Calculations on Ti3MoAl8 in Imm2 (+1.5% biaxial strain in the (001) plane) with DFT (r2SCAN) yield a density of states within about 0.4 eV of the Fermi energy of 0.534 states/eV per atom, a strain-induced change in total energy of 4.706 meV atom⁻¹ and a mean in-plane normal stress in the tension-positive convention of 3.319 GPa. With HSE06@PBE, we obtain for zinc blende ZnSe in F-43m (-1.5% biaxial strain in the (001) plane) a calculated smallest direct gap of 2.136 eV. As measured, unstrained ZnSe (zincblende, F-43m) has a band gap of 2.7 eV (298 K). With MACE-MPA-0 (machine-learned potential), we obtain for InAl3O6 in R-3 a C44 of 88.67 GPa. With DFT-LDA, we obtain for MgCrPBr in Pmm2 (+3% shear strain between [010] and [001]) a net magnetization of 1.00 μB/atom. With HSEsol, we obtain for Pb3HfTi2O9 in Cmmm (at 4 GPa) a calculated energy gap of 3.21 eV. With PET-OMat-S (machine-learned potential), we obtain for a sheet of Sn2STe (+2% biaxial strain in its plane) (remark: without LO-TO splitting) an ω_max(Γ) of 271 1/cm. Calculations on ZrTiNb2N4 in R3m (-2% biaxial strain in the (0001) plane) with DFT (r2SCAN) (remark: doubtful) yield a strain-induced change in total energy of 12.94 meV atom⁻¹. With r²SCAN+rVV10, we obtain for TaVO4 in Cmmm a net magnetization of 0.33 μB/atom. Calculations on vacancy-ordered double perovskite Rb2SnCl6 in Fm-3m with GW (G0W0 from PBE) yield a calculated smallest direct gap of 5.078 eV. Measurements on it find an optical gap of 4.42 eV (powder, diffuse reflectance). With DFT (PBE), we obtain for LaScAl2O6 in P4/mmm a cell volume per atom of 10.4 Å³ per atom. Calculations on Ni2NH in P-4m2 (at 16 GPa) with DFT (PBE) yield a cell volume per atom of 7.8 Å³ per atom. Calculations on MgAl2SnO6 in R32 with DFT (PBEsol) yield an E_form of -2.53 eV/atom. With rev-vdW-DF2, we obtain for AlB2Sb3 in Cmcm a density of 5.456 g/cm³, a mean nearest-neighbor separation of 2.341 angstrom, a length of lattice vector a of 3.740 angstrom, a lattice constant b of 24.16 angstrom, a cell length c of 5.576 angstrom and a d_avg (Sb site to first-shell neighbours) of 2.249 angstrom. With HSE06@PBE, we obtain for Ga2CS in R3m a calculated energy gap of 1.78 eV. With DFT (PBE), we obtain for Ru2Co3Ni5 in P-6m2 an E_form of 0.10 eV/atom. Calculations on chalcopyrite-type ZnSnSb2 with DFT (PBE) yield a cell volume per atom of 32.7 Å³ per atom. With optB88-vdW, we obtain for Cs-I a density of states within about 0.2 eV of the Fermi energy of 1.291 states/eV per atom, a Fermi-surface average of v_F of 5.159 10⁵ m/s, an arithmetic mean of the Voigt and Reuss shear moduli of 0.76 GPa, a Young's modulus (Voigt–Reuss–Hill average) of 2.10 GPa, a C11 of 3.21 GPa and a C12 of 2.89 GPa. Measurements on Cs (Im-3m) find a shear modulus of 0.647 GPa (A2 (bcc)), a Young's modulus of 1.69 GPa (bcc), a C11 of 2.47 GPa (bcc) and a C12 of 2.06 GPa (cubic, single crystal, 78 K). With HSE06@PBE, we obtain for SnSiGe2 in I-42d (-2% biaxial strain in the (001) plane) a calculated energy gap of 0.92 eV. With PBE0@PBE, we obtain for a freestanding sheet of SnPtS2Se2 (+2% uniaxial strain in its plane, at right angles to a shortest lattice vector) (remark: doubtful) a CBM depth below vacuum of 4.04 eV. Calculations on Ta2NbAl9 in Fmmm with DFT (PBE) yield a density of states within about 0.4 eV of the Fermi energy of 0.181 states/eV per atom. Calculations on HfSnSe4 in I-4 (on the lattice of HfSnS4) with DFT (PBE) yield a mean nearest-neighbor separation of 2.536 angstrom and a mean bond length between the Se site and its 2 nearest neighbours of 2.549 angstrom. With PBE+D4, we obtain for c-BN (-3% uniaxial strain along [111]) a cell volume per atom of 5.7 Å³ per atom. Experimentally, unstrained BN (F-43m) has a volume of 5.91 Å³/atom (diffraction). Calculations on GaAlSb2 in P3m1 (-4.5% biaxial strain in the (11-20) plane, other dimensions held) with rSCAN yield a calculated energy gap of 0.39 eV. With DFT (PBEsol), we obtain for ZrSiC2 in P63mc an effective mass of electrons of 0.21 m0. Calculations on MoIrSi in F-43m with PET-OMat-S (machine-learned potential) yield an arithmetic mean of the Voigt and Reuss shear moduli of 64.80 GPa, a Young's modulus (Voigt–Reuss–Hill average) of 177.3 GPa, a C11 of 285.6 GPa, a C12 of 193.3 GPa, a C44 of 81.34 GPa and a ν_H of 0.368. With hybrid DFT (HSE06), we obtain for FePb2TaO6 in Fm-3m (-3% uniaxial strain along [001]) (remark: not the ground state; doubtful: the step to a band edge, which was taken from another method's bands, may not hold here) a calculated energy gap of 2.84 eV. Calculations on L12 Pt3Ag in Pm-3m with EAM (force field) yield a minimum optical phonon frequency ω_min at the Γ point (imaginary modes negative) of 103.6 1/cm. Calculations on NbWCN in Pmma (-4.5% biaxial strain in the (001) plane, other dimensions held) with DFT (PBE) yield a density of states within about 0.2 eV of the Fermi energy of 0.208 states/eV per atom, a strain-induced change in total energy of 121.4 meV atom⁻¹ and a mean in-plane normal stress in the tension-positive convention of -45.72 GPa. Calculations on GeO2 in Fddd with PBE+D3 (remark: doubtful) yield a hole effective mass (harmonic mean over directions) of 2.257 m0. Calculations on Co2AgCu2 in C2/m (+1% uniaxial strain along [001]) with DFT (PBEsol) yield a length of lattice vector a of 8.061 angstrom, a lattice constant b of 3.484 angstrom, a cell length c of 5.902 angstrom, a density of 9.650 g/cm³, a mean nearest-neighbor separation of 2.486 angstrom and a shortest Co–neighbor distance in the first coordination shell of 2.448 angstrom. With PET-OMat-S (machine-learned potential), we obtain for Li3Ge2 in P4/mbm a C44 of 21.88 GPa and a ν_H of 0.271. Calculations on Cu2CaSiTe4 in I-42m with PET-OMAD-S (machine-learned potential) yield an E_form of -0.34 eV/atom.